Simulation summary

| crystal | symmetry | system | theory | result | measured |
|---|---|---|---|---|---|
| orthorhombic La3BaGeN2 | Cmcm | - | r2SCAN | volume 25.4 Å³ per atom | - |
| tetragonal BeCu2SiTe4 | I-4 | H_i | r²SCAN+rVV10, against HSE06's band edges | defect's donor level, below the conduction-band bottom 1.00 eV; defect's acceptor level, above the valence-band top 0.35 eV; defect's deepest level, from the nearer band edge 0.35 eV; formation energy of interstitial H⁺ at the valence-band top 1.58 eV | - |
| trigonal K2SbOF5 | P31 | gap: HSE06 | the Bethe-Salpeter equation (on r²SCAN's bands) | binding energy of the lowest singlet exciton by the Bethe-Salpeter equation 2.465 eV; height of the first bright exciton above the lowest singlet 0.000 meV; separation of the lowest singlet from the first that isn't dark 0.000 meV; total oscillator strength of the first bright exciton 0.10 per nm³; best-polarised oscillator strength of the first bright exciton 0.3 per nm³; height of the lowest singlet exciton above the lowest triplet 450.7 meV | - |
| monoclinic Cu2Si4O9 | P21/c | - | r²SCAN+U+rVV10 | volume 14.2 Å³ per atom | - |
| BaSrSi3O8 | P21/c | - | r2SCAN | density 3.73 g/cm³; energy above competing phases 25 meV/atom; cohesive energy 6.31 eV/atom | - |
| trigonal Hf2InAsTe2 | P-3m1 | - | r²SCAN+rVV10 | formation energy -0.81 eV per atom | - |
| hexagonal Ta4C3 | P63/mmc | rich: C | r2SCAN | surface energy of the lowest termination of the easiest face at the C-rich limit 2.76 J/m²; work function of the lowest termination of the easiest face at the C-rich limit 4.85 eV | - |
| orthorhombic Mo2Ta7TlN10 | Pmn21 | - | r²SCAN+rVV10 | net magnetic moment 0.00 μB per atom | - |
| trigonal ordered Na1.5Li1.5Sb | P3m1 | - | HSE06 | calculated band gap 1.45 eV | - |
| orthorhombic ordered Hf0.5Zr3.5Si5Se | Amm2 | - | r2SCAN | net magnetic moment 0.00 μB per atom | - |
| hexagonal TaN | P-62m | - | r2SCAN | bulk modulus 327 GPa | bulk modulus 288 GPa (powder, synchrotron X-ray diffraction in a diamond anvil cell) |
| rhombohedral La2PS | R-3m | - | r2SCAN | formation energy -2.16 eV per atom | - |